Calculated properties

At the r²SCAN level, copper platinum rhodium sulfide (CuPtRhS4) in Imma, No. 74 shows a ΔEf of -0.6 eV atom⁻¹.

According to r2SCAN+U, strontium vanadium oxide (SrVO3) in P4/mbm, No. 127 has a ΔEf of -3.0 eV atom⁻¹.

According to r2SCAN+U, hexavanadium tridecaoxide in Cm, No. 8 has a ΔEf of -2.4 eV atom⁻¹. In the lab, V6O13 (C2/m) shows a formation enthalpy of -1062 kcal/mol, or -2.424 eV/atom (298 K).

According to r2SCAN+rVV10, barium lanthanum oxide (BaLaO) in P4/nmm, No. 129 has a ΔEf of -2.0 eV atom⁻¹.

According to r²SCAN, Al2Sn(BO3)2F2 in I4_1/amd, No. 141 has a ΔEf of -2.9 eV atom⁻¹.

According to r²SCAN, lanthanum aluminum nitride (La2AlN3) in C2/c, No. 15 has a ΔEf of -1.6 eV atom⁻¹.

According to r²SCAN, yttrium bismuth oxide (YBi3O6) in R-3, No. 148 has a ΔEf of -1.9 eV atom⁻¹.

According to r²SCAN, antifluorite Na2S in Fm-3m has a ΔEf of -1.3 eV atom⁻¹. Experiment gives it a formation enthalpy of -1.26 eV/atom (298 K, thermochemical tables).

According to r²SCAN, BaSrZn2O2Se2 in P3m1, No. 156 has a ΔEf of -2.0 eV atom⁻¹.

At the r²SCAN level, copper manganese chromium sulfide (CuMnCrS4) in Imma, No. 74 shows a ΔEf of -0.9 eV atom⁻¹.

According to r²SCAN, bismuth copper selenide (BiCu3Se4) in I-42m, No. 121 has a ΔEf of -0.2 eV atom⁻¹.

At the r²SCAN level, Li3NbO4 in Pmn21 shows a ΔEf of -2.6 eV atom⁻¹.

At the r2SCAN+rVV10 level, rock-salt sodium iodide shows a ΔEf of -1.5 eV atom⁻¹. When NaI (Fm-3m) is measured, the formation enthalpy is -287.7 kJ/mol, or -1.491 eV/atom (compiled standard enthalpy).

According to r2SCAN+U, potassium iron chromium oxide (KFeCr2O8) in C2/m, No. 12 has a ΔEf of -1.8 eV atom⁻¹.

At the r²SCAN level, barium gadolinium oxide (Ba3Gd4O9) in R3, No. 146 shows a ΔEf of -3.4 eV atom⁻¹.

At the r²SCAN level, NaLa(CO3)2 in Pmc2_1, No. 26 shows a ΔEf of -2.3 eV atom⁻¹.

According to r2SCAN+rVV10, Ag2InGaTe2Se2 in C2, No. 5 has a ΔEf of -0.4 eV atom⁻¹.

According to r2SCAN+U, manganese indium fluoride (MnIn2F6) in P-1, No. 2 has a ΔEf of -2.7 eV atom⁻¹.

According to r²SCAN, yttrium oxide fluoride in Fddd, No. 70 has a ΔEf of -4.1 eV atom⁻¹. In the lab, YOF (R-3m) shows a formation enthalpy of -1235 kJ/mol (powder, 298 K, oxide melt drop solution calorimetry).

At the r2SCAN+U level, lanthanum molybdenum oxide (La5Mo4O16) in P1, No. 1 shows a ΔEf of -3.0 eV atom⁻¹.

According to r2SCAN+rVV10, calcium tin telluride (CaSnTe2) in P4/mmm, No. 123 has a ΔEf of -1.1 eV atom⁻¹.

According to r²SCAN, Ba3Sb2O6 in P-1, No. 2 has a ΔEf of -2.4 eV atom⁻¹.

According to r2SCAN+U, W(PO4)F in C2/c has a ΔEf of -2.4 eV atom⁻¹.

According to r²SCAN, AgRu(SO4)2 in C2/m, No. 12 has a ΔEf of -1.2 eV atom⁻¹.

According to r²SCAN, barium holmium tantalate in I4/m, No. 87 has a ΔEf of -3.5 eV atom⁻¹.

At the r2SCAN+U level, K2Co(H2P2O7)2·2H2O in P-1, No. 2 shows a ΔEf of -1.9 eV atom⁻¹.

According to r²SCAN, KNaMg2Si4O10F2 in C2/m, No. 12 has a ΔEf of -3.1 eV atom⁻¹.

According to r2SCAN+U, lanthanum nickel iridium oxide (LaNiIrO6) in P312, No. 149 has a ΔEf of -1.7 eV atom⁻¹.

At the r²SCAN level, BiTa2O6F in Imma shows a ΔEf of -2.7 eV atom⁻¹.

According to r²SCAN, ScGa(BO3)2 in R-3, No. 148 has a ΔEf of -2.8 eV atom⁻¹.

At the r2SCAN+rVV10 level, NbS2F2 in P-1, No. 2 shows a ΔEf of -2.1 eV atom⁻¹.

At the r²SCAN level, SrZn2Ti2O7 in Imm2 shows a ΔEf of -2.8 eV atom⁻¹.